Simulation summary

Crystal  Symmetry  Case  experiment  Theory  Remark  Result
iron digermanide (FeGe$_2$)  Fmmm  at 20 GPa  -  RPBE  -  magnetic moment 0.00 μB per atom
NbScSr$_4$Se$_8$  C2/m  at 2 GPa  -  PET-OMAD-S (machine-learned potential)  -  volume 26.9 Å³ per atom
ordered TiTa$_{0.5}$Nb$_{0.5}$Si$_4$  Cm  -1% uniaxial strain along [001]  -  optB88-vdW  -  density of states within about 0.4 eV of the Fermi level 0.388 states/eV per atom
GeSi$_2$O$_6$  C222  -  -  SevenNet-l3i5+D3(BJ) (machine-learned potential)  -  formation energy -2.39 eV per atom
Na$_6$CTe  Pmmm  -  -  WC  -  formation energy 0.22 eV per atom
lanthanum orthotantalate (LaTaO$_4$)  P$\bar{4}$m2  at 2.5 GPa  LaTaO4 (Cmc21) at ambient pressure: volume 13.63 Å³/atom (diffraction)  SevenNet-l3i5 (machine-learned potential)  doubtful  volume 12.0 Å³ per atom
ordered Al$_{0.75}$In$_{0.25}$N  Cm  +1.5% uniaxial strain along [010]  -  DFT-r2SCAN  -  volume 11.7 Å³ per atom
Co3V4Sn4  P3m1  -  -  DFT-PBEsol  doubtful  density 8.476 g/cm³; mean distance to the nearest neighbour 2.553 Å; lattice constant a 4.280 Å; lattice constant c 10.56 Å; mean distance from the V site to its first shell of neighbours 2.790 Å
Sc$_2$GaLaO$_6$  R3  -  -  MACE-MPA-0+D3(BJ) (machine-learned potential)  -  elastic constant C44 63.32 GPa; Poisson's ratio (Hill average) 0.313; longitudinal speed of sound in a polycrystal 6.717 km/s; transverse speed of sound in a polycrystal 3.502 km/s; elastic Debye temperature 508.7 K
Nb$_7$Zr  P2/m  -0.75% biaxial strain in the (100) plane  -  ADP (force field)  -  energy relative to the unstrained cell 1.454 meV/atom; mean in-plane stress, positive in tension -1.729 GPa
Ni$_7$Pt$_2$Fe$_2$Mn  Pmmm  +1% uniaxial strain along [001]  -  PET-OMat-S (machine-learned potential)  -  energy relative to the unstrained cell 0.566 meV/atom; uniaxial stress, positive in tension 1.528 GPa
GaFeLa$_2$O$_6$  P4/mmm  -  -  DFT-PBEsol  -  formation energy -2.58 eV per atom
TiBaO$_2$S  P4/mmm  at 2.5 GPa  -  DFT-PBEsol  -  volume 15.6 Å³ per atom
Sr$_3$Te$_2$O$_9$  R$\bar{3}$c  -  -  DFT (LDA)  doubtful  formation energy -2.30 eV per atom
PdFe$_2$MnB$_2$  Cmm2  +3% biaxial strain in the (100) plane  -  DFT-PBEsol  -  lattice constant a 4.193 Å; lattice constant b 7.569 Å; lattice constant c 7.407 Å; density 8.327 g/cm³; mean distance to the nearest neighbour 2.188 Å; shortest distance from Fe to its first shell of neighbours 2.126 Å
15R-carborundum  -  +1.5% biaxial strain in the (0001) plane, other dimensions held  unstrained SiC (15R, R3m): electron mass 1 m_e  BLYP  -  electron effective mass 0.37 electron masses
B2 ZnY  Pm$\bar{3}$m  at 6 GPa  ZnY (Pm-3m) at ambient pressure: volume 22.56 Å³/atom (diffraction)  PET-OMat-S (machine-learned potential)  -  volume 21.0 Å³ per atom
cubic caesium lead fluoride  -  -  -  DFT-PBE  doubtful; without LO-TO splitting  highest zone-center phonon 167 cm⁻¹
Zn$_3$Ca$_2$O$_5$  R3m  -  -  MACE-MPA-0 (machine-learned potential)  without LO-TO splitting  highest zone-center phonon 544 cm⁻¹
B1 lead monoselenide  -  -  zone-centre TO phonon 5.5 meV (rock-salt)  PET-OMat-S (machine-learned potential)  without LO-TO splitting  highest zone-center phonon 26 cm⁻¹
copper (Cu)  Fm$\bar{3}$m  -  shear modulus 45 GPa (291 K), Young's modulus 120 GPa (fcc), C11 169 GPa (cubic, 298 K), C12 121 GPa (single crystal, 300 K)  PBE+rVV10L  -  density of states within about 0.2 eV of the Fermi level 0.303 states/eV per atom; mean Fermi velocity 10.88 10⁵ m/s; shear modulus (Hill average) 53.05 GPa; Young's modulus (Hill average) 141.9 GPa; elastic constant C11 182.2 GPa; elastic constant C12 127.7 GPa
ordered Ge$_{0.25}$Si$_{0.75}$  P3m1  -  -  B3LYP  -  calculated band gap 1.68 eV
GaAl7N8  Pmm2  -  -  DFT-PBEsol  -  lattice constant a 3.107 Å; lattice constant b 6.213 Å; lattice constant c 8.779 Å; density 3.632 g/cm³; mean distance to the nearest neighbour 1.896 Å; shortest distance from Ga to its first shell of neighbours 1.937 Å
PbCdSe2  R3m  -  -  DFT-PBE  -  hole mass (harmonic mean over directions) 0.742 m_e
sodium tetrathioarsenate (Na$_3$AsS$_4$)  P$\bar{4}$3m  on the lattice of Na3TaS4  -  HSE06@PBE  -  calculated smallest direct gap 3.944 eV
Ge$_2$N$_2$O  Cmc2$_1$  -  -  DFT-PBE  -  hole mass (harmonic mean over directions) 1.496 m_e
BiAlSr$_2$O$_6$  Fm$\bar{3}$m  -  -  rev-vdW-DF2  doubtful  hole mass (harmonic mean over directions) 0.981 m_e
Ta$_2$CuLiO$_6$  R3  -  -  DFT-PBE  -  volume 11.1 Å³ per atom
ordered NiGe$_{0.125}$Si$_{0.875}$  Cm  -  -  DFT-PBE  -  formation energy -0.47 eV per atom
Sb2CO5  Imm2  -  -  PBE+D3(BJ)  -  formation energy -1.20 eV per atom
high quartz (silicon(IV) oxide)  -  -  -  WC  -  energy relative to the C2221 structure 2.70 meV/atom
Cr$_3$V$_3$B$_8$  Pmm2  -  -  DFT-PBE  -  largest spin moment on one atom 0.000 μB